First-principles data

Compound, Symmetry, System, experiment, Functional, Remark, Result
Au2Zn4GeSi, P-6m2, -, -, AM05, doubtful: it includes the strain energy of another functional's geometry, formation enthalpy 0.12 eV per atom
BaMgF₂, R3̄m, -, -, PET-MAD-S 1.6 (machine-learned potential), -, second-order elastic constant C44 26.34 GPa; ν (Hill average) 0.342; aggregate compressional wave velocity VP 4.544 km/s; transverse elastic wave velocity in the polycrystal 2.227 km/s; θD from elastic constants 259.2 K
ScCo3B2, P6/mmm, -, volume 10.23 Å³/atom (diffraction), r²SCAN+rVV10, -, volume per atom 10.0 Å3/atom
Cs₂TlTaSe₄, I4̄2m, -, -, DFT-PBEsol, -, static relative permittivity 10.8
Ru₂CuAg, Pmmm, -, -, DFT (LDA), -, formation enthalpy 0.55 eV per atom
cubic antiperovskite Ca₃NBi, -, -, -, DFT-PBEsol, without LO-TO splitting, highest phonon wavenumber at q = 0 (without LO–TO splitting) 299 cm⁻¹
BaMoN₂, P4/nmm, -, -, hybrid DFT (HSE06), -, formation enthalpy -0.44 eV per atom
SrCuGe, P6₃/mmc, "biaxial ε∥ = +0.8%, (112̄0) plane", -, r²SCAN+D3(BJ)-ATM, -, volume per atom 23.3 Å3/atom
Ba₂Sc₂O₅, P4/mmm, -, -, DFT-PBEsol, -, volume per atom 15.3 Å3/atom
LiCaRuGa₃, R3m, -, -, HISS+SOC, -, volume per atom 17.4 Å3/atom
BaMg2SbBi, P3m1, -, -, PBEsol+D3(BJ), -, electron band mass 0.30 m_e
RbLi₂BiBr₆, R3̄, -, -, PET-OMat-S (machine-learned potential), -, Hill-averaged shear modulus GH 5.38 GPa; Hill Young's modulus EH 13.88 GPa; second-order elastic constant C11 24.17 GPa; second-order elastic constant C12 8.36 GPa; second-order elastic constant C13 5.39 GPa; second-order elastic constant C33 15.53 GPa
Ti6Al3C2N, Cm, "+2.4% biaxial strain in the (010) plane, other dimensions held", -, MACE-MPA-0 (machine-learned potential), -, strain energy 15.45 meV per atom; mean in-plane stress (negative in compression) 7.101 GPa
VSeBr, P2₁/m, at p = 6 GPa, -, HISS, -, calculated Eg 1.09 eV
Ti₂AgNiAl₂, P6̄m2, -, -, DFT (r2SCAN), -, ρ × λ parallel to the c axis 4.373 10⁻¹⁶ Ω m²
Ni₅Sn, C2/m, -, -, DFT (r2SCAN), -, DOS within ~0.2 eV of EF 1.200 states/eV per atom
InAl₄P₃As₂, I4̄m2, -, -, PET-OMAD-S (machine-learned potential), -, formation enthalpy -0.45 eV per atom
Ta₂NbIr, Fm3̄m, -, -, RPA@r²SCAN, -, formation enthalpy -0.43 eV per atom
BaCaZnP₂, Cmc2₁, -, -, DFT-PBEsol, -, minimum optical phonon frequency ω_min at the Γ point (imaginary modes negative) 67.17 cm⁻¹
MgCdZn₂O₄, P4̄2m, -, -, DFT-PBEsol, -, formation enthalpy -1.62 eV per atom
Ca₂AgCd, P4/mmm, cell parameters taken from Ca₂AgIn, -, r²SCAN+SOC, -, calculated Eg 0.00 eV
Ti₃WAu₂, P4/mmm, -, -, MACE-MPA-0 (machine-learned potential), -, volume per atom 17.0 Å3/atom
Ta₂Pd₃Ru₃Si₄, I4/mmm, -, -, LDA (VWN), doubtful: it includes the strain energy of another functional's geometry, energy relative to the composition-weighted average of TaRu₃Si₂ and TaPd₃Si₂ in their P4/mmm forms 38.29 meV per atom
LuFClI, R3m, -, -, SevenNet-l3i5+D3(BJ) (machine-learned potential), -, bulk elastic modulus 27 GPa
LaFeGe₃, I4mm, -, -, SevenNet-0 (machine-learned potential), without LO-TO splitting, highest phonon wavenumber at q = 0 (without LO–TO splitting) 261 cm⁻¹
WRu₂Zn, Fm3̄m, -, -, DFT-PBEsol, -, minimum optical phonon frequency ω_min at the Γ point (imaginary modes negative) 137.5 cm⁻¹
LiRuF6, P312, -, -, hybrid DFT (HSE06), -, volume per atom 12.4 Å3/atom
Ag₂GaBSe₂S₂, C2, -, -, PET-OMAD-S (machine-learned potential), -, maximum phonon frequency at Γ (simulation cell) 616.8 cm⁻¹; energy relative to the composition-weighted average of Ag₂GaBS₄ and Ag₂GaBSe₄ in their I4̄ forms 2.940 meV per atom
Heusler MnRh2Sn, Fm-3m, -, -, hybrid DFT (HSE06), -, minimum optical phonon frequency ω_min at the Γ point (imaginary modes negative) 174.2 cm⁻¹
InGaAl₂Sb₂As₂, Cm, -, -, PET-OMat-S (machine-learned potential), -, aggregate compressional wave velocity VP 4.403 km/s; transverse elastic wave velocity in the polycrystal 2.512 km/s; θD from elastic constants 272.8 K
Y2ScAg3O6, C2/m, -, -, DFT (r2SCAN), -, mass density 5.719 g/cm3; average distance from each atom to its closest neighbor 2.104 Å; lattice parameter a 5.891 Å; cell parameter along the b axis 10.21 Å; unit-cell parameter c 6.506 Å; β angle of the conventional unit cell 107.6 degrees
Gd₃KNa₂S₆, C2/m, -, -, DFT (r2SCAN), -, transverse elastic wave velocity in the polycrystal 2.653 km/s; θD from elastic constants 301.4 K